DFT results

Compound & Space group & Case & experiment & Method & Remark & Result \\
\hline
Ac$_{2}$Ni$_{2}$O$_{12}$PbRu$_{2}$Sr & P-1 & - & - & r²SCAN & the magnetic order is undecided & maximum atomic magnetic moment μ$_{max}$ 1.62 μB; J$_{s}$ 0.00 T; FM stabilisation energy against the most favourable competing order -6 meV per magnetic atom \\
CuCF6 & P21 & - & - & r2SCAN+rVV10 & - & atomic volume 11.9 Å³/atom \\
Cs$_{5}$CuGe$_{2}$S$_{8}$ & Immm & - & - & HSE & - & calculated E$_{g}$ 1.39 eV \\
Mn2GeC & P63/mmc & j: 0.55, double counting: fixed, bands: pbesol, kelvin: 600 & - & PBEsol+DMFT at 600 K with J = 0.55 eV and a fixed double counting, paramagnetic & - & gap in the paramagnetic DMFT spectral function 0.0 eV; DMFT mass enhancement 2.08; electronic specific heat coefficient γ per formula unit from dynamical mean-field theory 43.8 mJ/(mol K²); largest screened local moment along one axis from paramagnetic DMFT 0.91 μB; largest DMFT instantaneous local moment m$_{inst}$ along the spin quantisation axis 2.04 μB \\
BiF$_{6}$RbTl & P2$_{1}$/c & (1 0 0) slab & - & r²SCAN & may be polar & surface energy σ 1.16 J/m2 \\
CrMo5Te8 & P1 & double counting: fixed, bands: r2scan, kelvin: 600 & - & r2SCAN+DMFT at 600 K with a fixed double counting, paramagnetic & - & gap in the paramagnetic DMFT spectral function 0.0 eV; DMFT persistent local moment 2.57 μB; instantaneous on-site magnetic moment m$_{inst}$ (DMFT) 3.02 μB \\
In$_{3}$Pt$_{2}$Sc$_{3}$ & P-62m & (21-31) slab & - & r²SCAN & - & surface energy σ 1.36 J/m2 \\
N$_{8}$Ti$_{5}$V$_{2}$ & I4/mmm & - & - & r²SCAN & - & crystal density 5.17 g/cc; energy relative to competing phases 53 meV/atom; cohesive energy of the solid 6.37 eV per atom; total DOS at the Fermi energy 0.34 per eV per atom \\
magnesite (magnesium carbonate) & - & - & formation enthalpy -2.2723 eV/atom (magnesite, 298 K) & r²SCAN & - & formation energy per atom -2.22 eV per atom \\
Ba$_{2}$CrO$_{6}$Ru & P6$_{3}$mc & - & - & r²SCAN & - & maximum atomic magnetic moment μ$_{max}$ 2.11 μB; J$_{s}$ 0.00 T \\
As$_{3}$Au$_{5}$Fe$_{2}$ & P1 & - & - & r2SCAN+rVV10 & - & crystal density 12.98 g/cc; energy relative to competing phases 135 meV/atom; cohesive energy of the solid 3.75 eV per atom; total DOS at the Fermi energy 0.35 per eV per atom \\
Ca2CuSe3 & C2/m & - & - & r²SCAN & - & atomic volume 24.1 Å³/atom \\
AcFe$_{2}$Ge$_{2}$ & C2/m & - & - & r2SCAN+DMFT at 600 K with a fixed double counting & - & share of the density of states projected onto magnetic ions at the poorer gap edge in dynamical mean-field theory (0 if there is no gap or a wide band sets it) 0.00 % \\
FeNiY$_{3}$ & C2/m & (2 0 -1) slab, no spin & - & LDA & - & vacuum work function 2.82 eV \\
ScAlTiO5 & C2/c & - & - & r²SCAN & - & atomic volume 12.1 Å³/atom \\
Co$_{16}$Mn$_{9}$Si$_{7}$ & Fm-3m & - & - & r²SCAN & - & modulus of elasticity in shear 129 GPa; Young modulus 327 GPa \\
Mn2GeTaSe6 & P3 & - & - & r2SCAN+rVV10 & - & total magnetic moment per atom 0.00 Bohr magnetons per atom \\
Cr$_{3}$O$_{8}$ & C2/m & - & - & r2SCAN+U+rVV10 & - & total magnetic moment per atom 0.00 Bohr magnetons per atom \\
tetragonal strontium zirconate & I4/mcm & - & density 5.3 g/cm³ (tetragonal perovskite, 1173 K, theoretical density) & r²SCAN & - & crystal density 5.41 g/cc; energy relative to competing phases 10 meV/atom; cohesive energy of the solid 6.78 eV per atom \\
Mg3WO6 & R-3 & no spin & - & r²SCAN & - & atomic volume 10.8 Å³/atom \\
AsS$_{3}$Sb & P-1 & - & - & r²SCAN & - & B$_{0}$ 11 GPa \\
S$_{3}$ScTm & Pnma & - & - & HSE & 4f levels left out & calculated lowest direct bandgap 2.96 eV \\
Al$_{2}$FeTa & P-1 & - & - & r²SCAN & - & maximum atomic magnetic moment μ$_{max}$ 2.41 μB; J$_{s}$ 0.00 T; abs(P(E$_{F}$)) 0.00 %; FM stabilisation energy against the most favourable competing order -14 meV per magnetic atom \\
LuCoTl2 & Pmma & - & - & r²SCAN & - & crystal density 11.95 g/cc; energy relative to competing phases 59 meV/atom; cohesive energy of the solid 3.43 eV per atom; total DOS at the Fermi energy 0.55 per eV per atom \\
CoF$_{12}$LiRh$_{2}$ & R-3 & - & - & r2SCAN+U+rVV10 & the magnetic order is undecided & total magnetic moment per atom 0.38 Bohr magnetons per atom \\
aluminum tantalate & Cm & no spin & AlTaO4 (C2/m): volume 11.73 Å³/atom (diffraction) & r²SCAN & - & atomic volume 11.7 Å³/atom \\
CuNbO3(CO2) & P1 & - & - & r2SCAN+rVV10 & - & formation energy per atom -1.85 eV per atom \\
SiSrZr & Pmmn & - & - & r²SCAN & - & total magnetic moment per atom 0.00 Bohr magnetons per atom \\
AsAu$_{2}$PZr & P4/nmm & - & - & r2SCAN+rVV10 & - & total magnetic moment per atom 0.00 Bohr magnetons per atom \\
Al$_{2}$Ca$_{3}$F$_{12}$ & Ia-3d & - & - & r²SCAN & - & atomic volume 12.6 Å³/atom \\
Cr$_{2}$Fe$_{3}$Mn$_{3}$Ti$_{3}$Zr & P3m1 & - & - & r²SCAN & the magnetic order is undecided & total magnetic moment per atom 0.00 Bohr magnetons per atom \\
BiGaO$_{3}$ & Pm & - & - & r2SCAN+rVV10 & - & formation energy per atom -1.73 eV per atom \\